| Compound | Space group | Case | experiment | Theory | Volume [Å^3/atom] |
|---|---|---|---|---|---|
| C12H12Br4CuN2 | No. 2 | under an applied pressure of 4 GPa | C12H12Br4CuN2 (P-1) at ambient pressure: volume = 12.62 Å³/atom (120 K, diffraction) | HSE06+D3(BJ) | 10.2 |